Calculated properties

Within PBE, NiMo3 [P2/m, monoclinic] is found to have a N(E) within ~0.2 eV of E_F of 0.893 states/eV per atom and a mean Fermi speed of 3.530 10⁵ m/s.
Within PBEsol, AgAu [R-3m, rhombohedral] is found to have a N(E) within ~0.2 eV of E_F of 0.270 states/eV per atom and a mean Fermi speed of 13.40 10⁵ m/s.
Within WC, Pb2C [Imm2, orthorhombic] (at 4 gigapascals) is found to have a N(E) within ~0.2 eV of E_F of 0.337 states/eV per atom.
Experiment gives MnP (Pnma) an ordered moment of 1.29 μB (for Mn, roughly, in the ferromagnetic phase). MnP [P63/mmc, hexagonal] was studied in PBEsol (remark: not the ground state; doubtful: it relaxed to a cell whose proportions differ from the given one's by over 8%), where its N(E) within ~0.2 eV of E_F equals 0.787 states/eV per atom, its mean Fermi speed equals 3.217 10⁵ m/s, its degree of spin polarisation around E_F equals 7.62 % and its largest local magnetic moment (spin contribution) equals 1.210 μB.
NiRuCl6 [C2, monoclinic] was studied in PBE+D3(BJ), where its N(E) within ~0.2 eV of E_F equals 0.538 states/eV per atom and its largest local magnetic moment (spin contribution) equals 1.182 μB.
Ag3BO3 [R32, rhombohedral] (uniaxial ε_[0001] = +2.4%, ε_⊥ = 0) was studied in r2SCAN (remark: doubtful: the average over energy may be far from the value at the Fermi level itself, and can even change the other way), where its N(E) within ~0.2 eV of E_F equals 0.208 states/eV per atom.
Within LAK, Cd4SnSeTe4 [P4mm] (remark: doubtful: the cell's symmetry or starting geometry may have kept it from a lower structure) is found to have a N(E) within ~0.2 eV of E_F of 0.550 states/eV per atom.
In2S2Te [I4/mmm] was studied in PBEsol, where its N(E) within ~0.2 eV of E_F equals 0.765 states/eV per atom.
As measured, unstrained CoFe (Pm-3m) has an ordered moment of 2.9 μB (for Fe, ordered alloy, neutron diffraction and magnetometer). B2 CoFe [Pm-3m, cubic] (uniaxial ε_[111] = +3%, ε_⊥ = 0) was studied in PBEsol, where its N(E) within ~0.2 eV of E_F equals 0.739 states/eV per atom, its mean Fermi speed equals 3.717 10⁵ m/s, its degree of spin polarisation around E_F equals -58.89 %, its largest local magnetic moment (spin contribution) equals 2.749 μB, its strain energy E_s equals 11.22 meV atom⁻¹ and its axial stress under uniaxial loading (tensile positive) equals 10.97 GPa.
TaMoSe3Te [P3m1, trigonal] (uniaxial strain ε = -0.5% along [1-100]) was studied in rev-vdW-DF2, where its N(E) within ~0.2 eV of E_F equals 0.603 states/eV per atom, its strain energy E_s equals 0.284 meV atom⁻¹ and its axial stress under uniaxial loading (tensile positive) equals -0.590 GPa.
HfWCrC3 [P3m1, trigonal] was studied in PBE, where its N(E) within ~0.2 eV of E_F equals 0.311 states/eV per atom, its degree of spin polarisation around E_F equals 17.55 %, its largest local magnetic moment (spin contribution) equals 1.976 μB, its direction-averaged Drude plasma frequency equals 2.988 eV, its ab-plane unscreened plasma frequency equals 2.961 eV and its ω_p ∥ c equals 3.040 eV.
Within PBE, TaVSe5 [I4mm, tetragonal] is found to have a N(E) within ~0.2 eV of E_F of 0.565 states/eV per atom, a degree of spin polarisation around E_F of 37.63 % and a largest local magnetic moment (spin contribution) of 0.914 μB.